First-principles data

HSE06@PBE run on AlB5P6 (space group Cm, no. 8), +1.6% strain along [100], no Poisson relaxation finished: calculated minimum direct energy gap = 2.291 eV
vdW-DF2 run on 8H-SiC (space group P63mc) finished: calculated minimum direct energy gap = 3.369 eV; vs experimental value: SiC (3C, F-43m): smallest direct gap 6.0 eV (298 K)
HSE06@PBE run on RbBe2BO3F2 (space group R32, no. 155), -3% strain along [0001], no Poisson relaxation finished: calculated minimum direct energy gap = 8.116 eV; vs experimental value: unstrained RbBe2BO3F2 (R32): optical gap 7.75 eV (UV absorption edge)
PBE+D3 run on GaAlPSb (space group Pmm2, no. 25) finished: calculated minimum direct energy gap = 0.379 eV
HSE06@PBE run on Zn2HfSnO6 (space group R3, no. 146), (10-10) biaxial strain, ε = -1.6% finished: calculated minimum direct energy gap = 4.367 eV
PBE0 run on TlInClBr (space group P4mm, no. 99), +2% strain along [001], no Poisson relaxation finished: calculated minimum direct energy gap = 3.180 eV
WC run on YAlO3 (space group R-3c, no. 167), +2% (0001) biaxial strain, out-of-plane dimension fixed finished: calculated minimum direct energy gap = 4.775 eV
GW (G0W0 from PBE) run on CdHgZn2S4 (space group P3m1), +2.4% biaxial strain in the (0001) plane finished: calculated minimum direct energy gap = 1.422 eV
PBE+D3(BJ) run on Ga3AlB2N6 (space group P-6m2, no. 187) finished: calculated minimum direct energy gap = 1.508 eV
rVV10 run on CrMo3O12 (space group Pm), on the lattice of WMo3O12 (remark: doubtful) finished: calculated minimum direct energy gap = 1.239 eV
HSE06@PBE run on P2S3 (space group Pnma) finished: calculated minimum direct energy gap = 1.355 eV
r2SCAN0 run on wurtzite CdS (space group P63mc, no. 186) finished: calculated minimum direct energy gap = 3.086 eV; vs experimental value: band gap 2.42 eV (hexagonal)
GW (G0W0 from LDA) run on InGa2P3 (space group P3m1), -3.6% biaxial strain in the (11-20) plane finished: calculated minimum direct energy gap = 1.463 eV
HSE06@PBE run on Li2TaNbO6 (space group R3, no. 146) finished: calculated minimum direct energy gap = 6.047 eV
PBE0 run on Mg2GeSiN4 (space group Pc), +2.25% uniaxial strain along [100], other dimensions held finished: calculated minimum direct energy gap = 5.848 eV
HSE06 run on GeSb2S2Te2 (space group R3m, no. 160) (remark: doubtful: the step to a band edge, which was taken from another method's bands, may not hold here) finished: calculated minimum direct energy gap = 0.526 eV